Calculated properties

zinc-blende AlAs (space group F-43m), (110) surface, 16.2 Å film
functional: PBEsol+D3
E_vac − E_VBM: 5.26 eV
experiment: AlAs (F-43m): ionisation energy = 6 eV

indium(II) sulfide (InS) (space group P63/mmc), sheet, N = 2 layers
functional: PBE+D3(BJ)
E_vac − E_VBM: 6.13 eV

Al4PAs2Sb (space group P3m1), (11-20) surface, 10.2 Å film
functional: r2SCAN+D3(BJ)
E_vac − E_VBM: 5.21 eV

CO2, (0001) film, about 8 Å thick
functional: PW91
E_vac − E_VBM: 9.28 eV

Cd2Zn3S3Te2 (space group R3m), (11-20) surface plane, 6.1 Å thick film
functional: DFT-PBEsol
E_vac − E_VBM: 5.62 eV

CdZnSeTe (space group R3m), (11-20) surface plane, 4.3 Å thick film
functional: HSE06@PBE
E_vac − E_VBM: 6.11 eV

WMoSe4 (space group C2/m), sheet, N = 2 layers
functional: DFT (LDA)
E_vac − E_VBM: 5.45 eV

Ga2S2Se (space group Cc), (010) surface plane, 6.6 Å thick film
functional: DFT-PBEsol
E_vac − E_VBM: 5.89 eV

zinc-blende ZnS (space group F-43m), (110) surface plane, 11.6 Å thick film
functional: DFT-r2SCAN
E_vac − E_VBM: 6.32 eV
experiment: ionisation energy = 7.5 eV ((110) face, photoemission)

Mg4ZnO5 (space group C2/m), (100) surface plane, 4.3 Å thick film
functional: DFT-PBEsol
E_vac − E_VBM: 4.39 eV

ferroelectric orthorhombic zirconium(IV) oxide, (100) surface plane, 5.3 Å thick film
functional: DFT (LDA)
E_vac − E_VBM: 7.66 eV

indium gallium zinc oxide (InGaZnO4) (space group R3m), (11-20) surface plane, 6.6 Å thick film
functional: DFT-PBEsol
E_vac − E_VBM: 6.38 eV

beta-tritin tetranitride (space group P63/m), (0001) surface plane, 3.5 Å thick film
functional: vdW-DF
E_vac − E_VBM: 6.06 eV
experiment: Sn3N4 (Fd-3m): ionisation energy = 5.9 eV (film)

CdZnS2 (space group R3m), (11-20) surface plane, 7.9 Å thick film
functional: RPBE+D3
E_vac − E_VBM: 5.95 eV

Li2ClBr (space group P4/mmm), (110) surface plane, 21.4 Å thick film
functional: DFT-PBE
E_vac − E_VBM: 6.86 eV

MgHg2S2Se (space group P3m1), (11-20) surface, 4.2 Å film
functional: DFT-PBE
E_vac − E_VBM: 5.94 eV